Calculated properties

compound; space group; system; method; remark; result; experiment
PtSiTi; Pnma, no. 62; -2% (010) biaxial strain; DFT-PBEsol; -; "maximum first-shell bond length around silicon 2.754 Å; lattice strain Δd/d0 of the (010) planes 1.976 %"; -
NbO6Pb2Zr; Fm-3m, no. 225; +1.5% strain along [110], no Poisson relaxation; PET-OMAD-S (machine-learned potential); -; "total energy per atom referenced to zero strain 2.174 meV/atom; axial stress under uniaxial loading (tensile positive) 3.294 GPa"; -
ordered Cd0.5Zn0.5O; Cm, no. 8; [010]–[100] shear strain: +2.25%; WC; -; "total energy per atom referenced to zero strain 0.358 meV/atom; shear stress 0.348 GPa"; -
BiMnSe3; C2/m, no. 12; -; r²SCAN+rVV10; -; magnetic moment 0.0 μB/atom; -
O6ScSr2Ta; P4/mmm, no. 123; -; DFT-PBE; doubtful; directionally averaged hole effective mass (harmonic mean) 1.491 m_0; -
Mn3Co2Al3; P-6m2; on the lattice of Mn3Ir2Al3; DFT-PBE; -; calculated electronic band gap 0.0 eV; -
ordered MgS0.5Se0.5; P4/mmm, no. 123; -; DFT-r2SCAN; without LO-TO splitting; maximum zone-center phonon frequency (no LO-TO splitting) 260 1/cm; -
HfS2; Pa-3, no. 205; -; DFT-PBEsol; -; cell volume per atom 20 Å³ per atom; -
GeO8TiZr2; Cm, no. 8; -1.2% (010) biaxial strain; DFT-r2SCAN; doubtful; directionally averaged hole effective mass (harmonic mean) 3.125 m_0; -
NbV4Si3; I4/mcm; +2.4% biaxial strain in the (001) plane; DFT-PBEsol; -; calculated electronic band gap 0.0 eV; -
Ba2TiSnO6; P4/mmm; +2.4% uniaxial strain along [001]; LDA+U; doubtful; directionally averaged hole effective mass (harmonic mean) 1.354 m_0; -
CdGaS4Sb; I-4, no. 82; -; DFT-PBE; -; directionally averaged hole effective mass (harmonic mean) 0.805 m_0; -
Ag3AuCu2Sn2; Amm2, no. 38; -; DFT-PBEsol; -; cell volume per atom 17 Å³ per atom; -
orthorhombic GeS; -; +1% [010] uniaxial strain; DFT (LDA); -; calculated minimum direct band gap 1.127 eV; unstrained GeS (Pnma): smallest direct gap = 1.7 eV (single crystal, 20 K, photoreflectance)
Si3N4; P63/m; at 20 GPa; HSE06@PBE; -; calculated electronic band gap 6.0 eV; Si3N4 (amorphous) at ambient pressure: band gap = 5.0 eV (stoichiometric)
wurtzite GaSb; P63mc, no. 186; -; DFT-PBE; -; "crystallographic density Dx 5.304 g/cm3; mean distance to the closest neighbouring atom 2.687 Å; unit cell dimension a 4.379 Å; c-axis lattice parameter 7.220 Å; average Sb-site bond length (4 nearest neighbors) 2.690 Å"; GaSb (F-43m): density = 5.619 g/cm³ (single crystal, 293 K)